Calculated properties

VCrMnRu in #216 by r2SCAN -> electronic density of states at the Fermi level N(EF) 0.20 per eV per atom
HfZrNi in Fmmm by r2SCAN -> bulk modulus B0 132 GPa
Cs2CeBi2S6 in #12 by r2SCAN+rVV10 -> n-type DOS effective mass 33 mₑ, effective density of states in the conduction band at 300 K 4.6e+21 cm^-3, ΔE to next CB 0.13 eV, mh* 1.2 mₑ, effective hole mass for density of states calculations 1.3 mₑ, 300 K effective density of valence-band states NV 3.9e+19 cm^-3
Ac2OS2 in #14 by r2SCAN -> number of electrons in occupied 3p states per S atom 4.6, S 3p-band center vs. VBM (occupied states) -1.28 eV
Ac2AlVO6 in #12 by r2SCAN+U shifted to the HSE06 gap -> calculated E_onset − Eg 1.98 eV, absorption threshold for vertical transitions at α = 10 μm⁻¹ 5.24 eV, direct optical absorption coefficient α at λ = 589 nm 0.00 per μm, ideal solar cell efficiency η (thickness L = 0.5 μm, direct absorption) 0.3 %
CdIn5Ga4 in #123 by r2SCAN -> L* value 96, CIELAB a* 0.00, CIE b* 0.00, CIE 1976 a,b chroma 0.00
tin monotelluride in #63 by r2SCAN+rVV10 -> atomic volume 32 Å³ per atom [experiment: SnTe (Fm-3m): volume = 31.11 Å³/atom (diffraction)]
Cs2Tl2MnCl6 in #12 by r2SCAN+U+rVV10 -> EFG tensor eigenvalue Vzz for Cs 6.75 ×10²¹ V/m², ηQ(Cs) 0.91, Cs quadrupolar coupling constant CQ (absolute value) 0.560 MHz, maximum cesium nuclear quadrupole resonance (NQR) frequency 0.109 MHz, EFG tensor eigenvalue Vzz for Tl 9.97 ×10²¹ V/m², ηQ(Tl) 0.06